DFT results

| compound | symmetry | case | functional | remark | result | experimental value |
|---|---|---|---|---|---|---|
| Pd3Bi2Te2 | P3m1 | - | vdW-DF-cx | - | formation energy -0.32 eV/atom | - |
| LiCu4Mg5(SO4)5F5 | P-1 | - | r²SCAN | - | formation energy -2.00 eV/atom | - |
| Ba8Sb5I | I-4 | - | r²SCAN+rVV10 | - | shear modulus 18 GPa; Young's modulus 45 GPa | - |
| MgPtAl2O6(0001) | R3 | - | r²SCAN | - | surface energy 1.77 J/m2 | - |
| ZnMo2O4 | C2/m | - | r²SCAN+U | - | largest atomic moment 1.86 μB; magnetisation 0.00 T; lead of parallel spins over the best other order -116 meV per magnetic atom | - |
| Ra3H | P6322 | - | r²SCAN | - | largest atomic moment 0.05 μB; magnetisation 0.05 T; size of the spin polarisation at Fermi level 0.00 % | - |
| Al2Te2Se | Cmc21 | Zn substitutional on Al (ZnAl) | r²SCAN+rVV10, against HSE06's band edges | - | Zn's acceptor level above the valence-band top 0.35 eV; defect's deepest level, from the nearer band edge 0.35 eV | - |
| Tl7Pb15Bi5O(11-20) | R3m | - | r²SCAN+rVV10 | perhaps lowered by a distortion | surface energy 0.46 J/m2 | - |
| ScGa(BO3)2 | R-3 | - | r²SCAN | - | bulk modulus 194 GPa | - |
| LiInS2 | R-3m | (10-17) surface | r²SCAN+rVV10 | - | surface energy 0.55 J/m2 | - |
| CdBeTe2 | Pna21 | - | a search for surface states (r²SCAN+rVV10) | may differ on a face or cut of like energy | theoretical part of the gap that surface states fill 0.00 eV; theoretical reach of filled surface states into the gap 0.00 eV; theoretical reach of empty surface states into the gap 0.00 eV | - |
| Sc2Ru3Ga | Cmmm | - | r²SCAN | - | density 8.39 g/cm³; energy above competing phases 17 meV/atom; cohesive energy 5.48 eV/atom; states at Fermi level 0.79 per eV per atom | - |
| Y3IrO6 | R-3 | (0001) surface | r²SCAN+rVV10 | - | surface energy 1.48 J/m2 | - |
| cubic CaGeO3 perovskite | Pm-3m | (211) surface | r²SCAN+rVV10 | - | ionization potential 6.94 eV | - |
| MnGa15As15Te | R3m | - | r²SCAN | - | bulk modulus 69 GPa | - |
| LiAlGeSiN4 | Pc | - | r²SCAN | - | magnetic moment 0.00 μB/atom | - |
| BaGeC | Immm | - | r²SCAN | - | density 4.96 g/cm³; energy above competing phases -15 meV/atom; cohesive energy 5.01 eV/atom; states at Fermi level 0.24 per eV per atom | - |
| Be31ZnC16 | I-43m | - | r²SCAN | - | formation energy -0.23 eV/atom | - |
| Sc4GeP2Se | P4/mmm | - | r²SCAN | - | shear modulus 59 GPa; Young's modulus 147 GPa | - |
| MnNi5Ge3(10-10) | P63/mcm | slab: large | RPBE | - | adsorption energy of H by RPBE -0.33 eV; adsorption energy of S by RPBE -0.99 eV; adsorption energy of H less that of S by RPBE 0.66 eV | - |
| Rb2KBiO3 | P213 | (100) surface | r²SCAN | - | surface energy 0.31 J/m2 | - |
| K3SbO4 | P2/c | - | HSE | - | theoretical band gap 3.72 eV | - |
| strontium dialuminate | C2/c | - | HSE | - | volume 13.1 Å³/atom | volume 13.03 Å³/atom (diffraction) |
| CuFe6Cr2Te6 | P-1 | - | r²SCAN | - | bulk modulus 55 GPa | - |
| ScTiN | F-43m | - | r²SCAN | - | shear modulus 66 GPa; Young's modulus 170 GPa | - |
| Pb6Sc7Hf8N12 | C2/m | - | r²SCAN | - | volume 15.7 Å³/atom | - |
| Rb2NaLiCa4I12 | C2/m | - | r²SCAN+rVV10 | - | density 3.71 g/cm³; cohesive energy 3.26 eV/atom | - |
| Ca4Ga6O12(O2) | Fmm2 | - | HSE | - | theoretical least direct gap 4.24 eV; theoretical band gap with spin-orbit coupling 4.24 eV; density 3.51 g/cm³; energy above competing phases 24 meV/atom | - |
| BaPbTeIF | P4/nmm | - | optB86b-vdW | - | volume 31.9 Å³/atom | - |
| Ag14Sb12O37 | R3 | - | LDA | - | magnetic moment 0.00 μB/atom | - |
| HfZrN2IBr | P21/m | - | r²SCAN | - | density 5.83 g/cm³; energy above competing phases 5 meV/atom; cohesive energy 5.81 eV/atom | - |
| garnet Li3Y3Te2O12 | - | - | r²SCAN | - | formation energy -2.56 eV/atom | - |